Q: What does DFT-PBE give for Fe₅Ge₂HfSn₂ in #8 ((100) in-plane biaxial strain of +3%)?
A: The net spin moment is 0.88 μB per atom.

Q: What does DFT-PBE give for F₁₂LiNaP₂ in #166?
A: The density is 2.380 g cm⁻³, the mean nearest-neighbour distance is 1.705 Å, the cell length a is 5.354 Å, the lattice constant c is 26.97 Å and the mean distance between the phosphorus site and the 6 closest atoms is 1.635 Å.

Task: estimate the DFT-PBEsol result for CdMnSeTe in #160 (uniaxial [0001] strain of +2%, laterally clamped) (remark: not the ground state).
Answer: mean nearest-neighbour distance 2.640 Å, shortest Se–neighbor distance in the first coordination shell 2.595 Å and longest Se bond length in the first coordination shell 2.652 Å

Task: estimate the DFT-PBEsol result for ordered Sn₀.₅Ge₀.₂₅Si₀.₂₅ in #115 ((001) in-plane biaxial strain of +0.5%).
Answer: V/N 27.9 Å³ per atom

Task: estimate the DFT-PBEsol result for zinc silicon nitride in #160 (remark: without LO-TO splitting).
Answer: highest phonon wavenumber at q = 0 (without LO–TO splitting) 999 cm-1

Task: estimate the DFT (LDA) result for alpha-lithium aluminate.
Answer: hole conductivity effective mass (directional harmonic mean) 1.661 m0

Q: What does PET-OMAD-S (machine-learned potential) give for CGeSi₂ in #156 ((0001) in-plane biaxial strain of -3%)?
A: The strain-induced change in total energy is 10.99 meV/atom and the average of the two in-plane principal stresses (tension taken as positive) is -1.803 GPa.

Task: estimate the SevenNet-0 (machine-learned potential) result for B₄ThV in #65.
Answer: GH 81.63 GPa, Hill-averaged Young's modulus 218.4 GPa, νH 0.338, aggregate compressional wave velocity VP 6.355 km s⁻¹, transverse wave speed cT in a polycrystalline solid 3.145 km s⁻¹ and Debye temperature derived from elastic moduli 473.5 K

Q: What does SevenNet-l3i5 (machine-learned potential) give for Al₃GaP₂Sb₂ in #115?
A: The V/N is 24.9 Å³ per atom.

Q: What does TASK give for ordered Sn₀.₅Si₀.₅O₂ in #14?
A: The average electron effective mass is 0.36 m0.

Q: What does rigid-ion Morse (force field) give for O₉Sr₃Ti₂Zr in #65?
A: The V/N is 12.9 Å³ per atom.

Experimentally, CdTe (F-43m) has a highest zone-centre phonon of 141 cm⁻¹ (Raman scattering).
Q: What does PET-MAD-S 1.6 (machine-learned potential) give for cinnabar cadmium telluride in #152 (remark: without LO-TO splitting)?
A: The highest phonon wavenumber at q = 0 (without LO–TO splitting) is 159 cm-1.